Computed values

K4CuAgSbBi in Cm by r²SCAN => a-axis length 8.183 Å, unit cell dimension b 10.60 Å, c 6.299 Å, mass density 4.006 g/cm3, mean nearest-neighbour distance 3.075 Å, lattice angle β of the conventional cell 91.81 degrees
In2HfBr2I4 in C2/m, -1.5% biaxial strain in the (100) plane by HSE06 => a-axis length 13.57 Å, unit cell dimension b 8.030 Å, c 8.033 Å, mass density 5.029 g/cm3, mean nearest-neighbour distance 2.890 Å, shortest Hf–neighbor distance in the first coordination shell 2.569 Å
Mn6SiV5 in No. 65 by r²SCAN (remark: doubtful) => a-axis length 4.211 Å, unit cell dimension b 12.64 Å, c 5.965 Å, mass density 6.406 g/cm3, mean nearest-neighbour distance 2.566 Å
kyanite (Al2O5Si) by r²SCAN => a-axis length 5.568 Å, unit cell dimension b 7.123 Å, c 7.850 Å, mass density 3.671 g/cm3, mean nearest-neighbour distance 1.717 Å, shortest Al–neighbor distance in the first coordination shell 1.819 Å; vs experiment: a = 7.12, b = 7.848, c = 5.574 Å (single crystal, single-crystal X-ray diffraction, on the paper's own axes), density = 3.63 g/cm³ (kyanite)